At the r²SCAN level, a Ge-on-O substitution (site 2 of 3) in Ba₂LaRuO₆ (space group P1̄, No. 2) (1 in 18) (remark: not the ground state) shows a maximum local spin moment of 1.553 μ_B.
According to r²SCAN, a Lu-on-Zr substitution in AgFeZr₂F₁₁ (space group C2/m, No. 12) (1 in 4) has a total magnetic moment per cell of 9 μ_B and a maximum local spin moment of 3.956 μ_B.
According to PBEsol, Ce₂Pd₂Cd (space group P4/mbm, No. 127) has an a of 7.672 Å, a length of lattice vector c of 3.764 Å, a calculated density of 9.078 g/cc, a nearest-neighbor distance averaged over all atoms of 2.873 Å and a minimum distance between any two atoms of 2.832 Å. As measured, it has a = 7.779, c = 3.933 Å (X-ray diffraction).
At the PET-OMat-S (machine-learned potential) level, MgAgInS3 (space group Cm) shows a G_H of 15.88 GPa, a VRH Young's modulus of 43.19 GPa, a highest Γ-point phonon frequency of the simulation cell of 348.5 cm-1, a VRH Poisson's ratio of 0.360, a polycrystalline longitudinal sound velocity of 4.327 km s⁻¹ and a transverse elastic wave velocity in the polycrystal of 2.025 km s⁻¹.
According to MACE-MPA-0+D3(BJ) (machine-learned potential), KAg3ZrSe2S2 (space group Cmm2) has a cell volume per atom of 26.6 Å^3/atom.
At the HSE06 level, AgAlSiTe4 (space group I-4) shows a cell volume per atom of 31.0 Å^3/atom.
At the r²SCAN level, a Pb-on-Cu substitution in Cu₂CdGeTe₄ (space group I4̄2m, No. 121) (1 in 8) shows an a of 6.276 Å, a length of lattice vector c of 12.23 Å, a ⟨d⟩ from the doped site to its 4 NNs of 3.058 Å and a relative change in volume per atom of 5.070 %.
According to r²SCAN+rVV10+SOC, the (110) face of ZrAu₂Ga (space group Fm3̄m, No. 225) (9.3 Å film) has an E_vac − E_F of 4.78 eV.